First-principles data

ScAgCuIn (space group F-43m) / hybrid DFT (HSE06) (remark: without LO-TO splitting) / top optical phonon: 213 cm-1
CaHfSb2 (space group R3m), on the lattice of CaTiSb2 / DFT (PBEsol) (remark: without LO-TO splitting) / top optical phonon: 223 cm-1
Sb4Se3 (space group #166) / MACE-MPA-0+D3(BJ) (machine-learned potential) (remark: without LO-TO splitting) / top optical phonon: 177 cm-1
YRhP (space group #189) / PET-OMat-S (machine-learned potential) (remark: without LO-TO splitting) / top optical phonon: 316 cm-1
chalcopyrite AgAlSe2 (space group I-42d) / DFT (r2SCAN) (remark: without LO-TO splitting) / top optical phonon: 360 cm-1
CN (space group #58) / HISS (remark: without LO-TO splitting) / top optical phonon: 1464 cm-1; vs experiment: CN (Pbca): highest zone-centre phonon 2340 cm⁻¹ (20 K, Raman spectroscopy)
beta-Li3Sb, [110]–[001] shear strain: +1.2% / optPBE-vdW (remark: without LO-TO splitting) / top optical phonon: 337 cm-1
Mg3AgCu2 (space group #164) / DFT (PBEsol) (remark: without LO-TO splitting) / top optical phonon: 279 cm-1
Ag2CdSnS4 (space group Pm), +4.5% uniaxial strain along [100] / DFT (r2SCAN) (remark: without LO-TO splitting) / top optical phonon: 349 cm-1
TlNbOBr4 (space group #5) / rVV10 (remark: without LO-TO splitting) / top optical phonon: 645 cm-1
RhBr3 (space group #12), 4 GPa / PET-MAD-S 1.6+D3(BJ) (machine-learned potential) (remark: without LO-TO splitting) / top optical phonon: 262 cm-1
CdZnHg2STe3 (space group #38), -2.4% (001) biaxial strain, out-of-plane dimension fixed / PET-OMat-S (machine-learned potential) (remark: without LO-TO splitting) / top optical phonon: 235 cm-1
Mg3Cd2Se5 (space group #119) / DFT (PBEsol) (remark: without LO-TO splitting) / top optical phonon: 315 cm-1
SnSi3 (space group R-3m) / DFT (r2SCAN) (remark: without LO-TO splitting) / top optical phonon: 488 cm-1
NaBO2 (space group #36), uniaxial strain ε = -3% along [010] / PET-OMat-S+D3(BJ) (machine-learned potential) (remark: doubtful: it relaxed to a cell whose proportions differ from the given one's by over 8%; without LO-TO splitting) / top optical phonon: 1439 cm-1
RuB (space group #187), +3.6% (11-20) biaxial strain / PET-OMAD-S (machine-learned potential) (remark: without LO-TO splitting) / top optical phonon: 496 cm-1
CsKAgSb (space group #11), -1.2% (001) biaxial strain / MACE-MPA-0 (machine-learned potential) (remark: without LO-TO splitting) / top optical phonon: 188 cm-1
Ti3S2Te4 (space group #156) / r2SCAN+rVV10 (remark: without LO-TO splitting) / top optical phonon: 336 cm-1
Sc2PdCu (space group #123) / hybrid DFT (HSE06) (remark: without LO-TO splitting) / top optical phonon: 252 cm-1
MoC (space group #63), 12 GPa / hybrid DFT (HSE06) (remark: without LO-TO splitting) / top optical phonon: 593 cm-1
PN2Br5 (space group #1) / HSE06+D3(BJ) (remark: without LO-TO splitting) / top optical phonon: 2465 cm-1
Sc2AlF9 (space group #164), -2.4% (0001) biaxial strain / DFT (PBEsol) (remark: without LO-TO splitting) / top optical phonon: 711 cm-1
cubic ZnO2 / DFT (PBEsol) (remark: without LO-TO splitting) / top optical phonon: 869 cm-1
GeZr2S3Se3 (space group #156) / rVV10 (remark: without LO-TO splitting) / top optical phonon: 316 cm-1
Zr3Ti3Sn2P (space group P-62m) / DFT (PBEsol) (remark: without LO-TO splitting) / top optical phonon: 409 cm-1
zinc-blende CoN / optB88-vdW (remark: without LO-TO splitting) / top optical phonon: 615 cm-1
Zr4PdHg (space group P4/mmm) / DFT (r2SCAN) (remark: without LO-TO splitting) / top optical phonon: 215 cm-1
CsSrH2F (space group #123), +3% (001) biaxial strain / DFT (LDA) (remark: without LO-TO splitting) / top optical phonon: 1001 cm-1
SiO2 (space group #141) / PET-OMAD-S (machine-learned potential) (remark: without LO-TO splitting) / top optical phonon: 911 cm-1; vs experiment: SiO2 (P42/mnm): highest zone-centre phonon 966.2 cm⁻¹ (Raman)
BaZnO2 (space group #63) / DFT (r2SCAN) (remark: without LO-TO splitting) / top optical phonon: 644 cm-1
CuIn2PSe2 (space group I-4m2) / DFT (r2SCAN) (remark: without LO-TO splitting) / top optical phonon: 315 cm-1
GeBiTe2Se (space group #5), +0.5% (001) biaxial strain / HSE06+D3(BJ) (remark: without LO-TO splitting) / top optical phonon: 312 cm-1